Computed values

formula & space group & system & theory & remark & result & measured \\
\hline
Cl6 Mg1 Rb1 Sb1 & P312 & - & AM05 & - & CBM effective mass 1.35 mₑ & - \\
NbW & Cmmm & at 2.5 GPa & HSE06 & - & average DOS within approximately ±0.2 eV of the Fermi level 0.601 states/eV per atom; mean Fermi velocity ⟨v_F⟩ 7.751 10⁵ m/s & - \\
Nb1 Ta3 W2 & P4/mmm & - & r2SCAN & - & calculated density 16.13 g cm⁻³; average distance from each atom to its closest neighbor 2.796 Å; a 3.240 Å; lattice parameter c 9.837 Å; ⟨d⟩ from the Nb site to its 8 NNs 2.867 Å & - \\
Ge1 Hf1 O4 & Cmmm & biaxial ε_∥ = +1%, (001) plane & vdW-DF-cx & - & E_strain 2.475 meV per atom; half-trace of the in-plane stress tensor (compression negative) 3.873 GPa & - \\
Li1 Na2 Rh3 Sn3 Zr3 & Imm2 & - & PBEsol & - & formation energy -0.6 eV atom⁻¹ & - \\
Sn3Ge4C & P3m1 & at 6 GPa & HSE06 & - & average DOS within approximately ±0.2 eV of the Fermi level 0.083 states/eV per atom & - \\
Mo2 S7 Se1 Ta2 & P3m1 & - & rVV10 & - & mean atomic volume 19 Å³/atom & - \\
Au1 Sc1 Te3 & Cmc21 & - & r2SCAN+D3(BJ) & - & formation energy -0.6 eV atom⁻¹ & - \\
Al3 As1 Cd3 Sb2 Se3 & Cm & - & HSE06 & - & calculated band gap 1.5 eV & - \\
Hf5Al & Cmmm & - & r2SCAN-L & - & average DOS within approximately ±0.2 eV of the Fermi level 1.014 states/eV per atom & - \\
Mn2 P1 & I4/mcm & - & LDA & - & average DOS within approximately ±0.2 eV of the Fermi level 1.155 states/eV per atom & - \\
Al4 Ba1 Zn3 & P4/mmm & - & PBEsol & - & c33 123.5 GPa; c44 45.63 GPa; polycrystalline Poisson's ratio ν (Hill average) 0.246; isotropic aggregate V_P 5.011 km/s; polycrystalline transverse sound velocity 2.907 km/s; elastic-constant Debye temperature T_D 355.4 K & - \\
Nb1 Se4 Zr1 & I-4m2 & uniaxial strain ∥ [001]: -1.5% & PBEsol & - & a 5.181 Å; lattice parameter c 9.995 Å; calculated density 6.189 g cm⁻³; average distance from each atom to its closest neighbor 2.594 Å; shortest Nb–neighbor distance in the first coordination shell 2.596 Å; maximum first-shell Nb–neighbour separation r_max 2.606 Å & - \\
CrCdInF6 & P312 & - & PBEsol & - & c44 10.18 GPa; polycrystalline Poisson's ratio ν (Hill average) 0.363; isotropic aggregate V_P 3.311 km/s; polycrystalline transverse sound velocity 1.535 km/s; elastic-constant Debye temperature T_D 200.4 K & - \\
Au2 In3 Sc2 Zn1 & P-4m2 & - & PBEsol & - & formation energy -0.4 eV atom⁻¹ & - \\
N1 O1 Se2 & P-1 & - & r2SCAN+D3(BJ) & - & lowest zone-center optical phonon frequency (negative if imaginary) 38.22 cm⁻¹ & - \\
Ag1 Al3 Ti2 & Cmmm & - & EAM (force field) & doubtful: it relaxed to a cell whose proportions differ from the given one's by over 8% & bulk elastic modulus 68 GPa & - \\
K5 P2 Rb1 & P3m1 & - & PET-OMat-S (machine-learned potential) & - & lowest zone-center optical phonon frequency (negative if imaginary) 48.93 cm⁻¹ & - \\
CdZn3Se2Te2 & R3m & +2.25% uniaxial strain along [11-20], other dimensions held & HSE06 & - & calculated band gap 0.8 eV & - \\
Bi1 F1 S1 & Pnma & - & LDA & - & mean atomic volume 18 Å³/atom & - \\
Al1 Co2 Ge2 & P-3m1 & biaxial ε_∥ = -2%, (0001) plane & HSE06 & - & mean atomic volume 13 Å³/atom & - \\
columbite MgNb2O6 & - & - & PBEsol & - & mean atomic volume 11 Å³/atom & volume = 11.31 Å³/atom (diffraction) \\
Cd1 S3 Se1 Zn3 & R3m & applied [0001]–[11-20] shear of +4.5% & SCAN & - & calculated band gap 1.7 eV & - \\
B6 Mo1 Zr2 & P6/mmm & - & LDA (VWN)+SOC & - & average DOS within approximately ±0.2 eV of the Fermi level 0.433 states/eV per atom & - \\
Zn4Se3SF4 & P1 & - & r2SCAN+D3(BJ) & - & mean electronic dielectric constant ε_∞ 3.724; directionally averaged long-wavelength refractive index 1.930 & - \\
Cu1 Ni2 Zr1 & I-4m2 & - & EAM (force field) & - & c44 53.47 GPa; polycrystalline Poisson's ratio ν (Hill average) 0.390; isotropic aggregate V_P 4.320 km/s; polycrystalline transverse sound velocity 1.838 km/s; elastic-constant Debye temperature T_D 262.4 K & - \\
Hf4S7Te & Pm & - & vdW-DF3-opt1 & - & formation energy -1.6 eV atom⁻¹ & - \\
Pt1 W5 & Cmmm & - & r2SCAN & - & mean atomic volume 16 Å³/atom & - \\
Cd2MgBeS2Se2 & Pm & - & WC & doubtful: it includes the strain energy of another functional's geometry & mixing enthalpy with respect to Pmn21 CdBeSSe and Pmn21 CdMgSSe 14.41 meV per atom & - \\
Ag3 I4 Li1 & I-42m & - & PET-OMAD-S (machine-learned potential) & - & polycrystalline shear modulus in the Voigt-Reuss-Hill approximation 5.21 GPa; VRH-averaged elastic modulus E 14.56 GPa; c11 27.67 GPa; c12 21.80 GPa; c13 21.68 GPa; c33 27.51 GPa & - \\
Cu2 Ga2 O3 S1 & Cm & - & HSE06 & - & calculated band gap 1.3 eV & - \\
Al4 Cu1 Ir1 Ni2 & Pmm2 & - & AM05 & - & formation energy -0.6 eV atom⁻¹ & - \\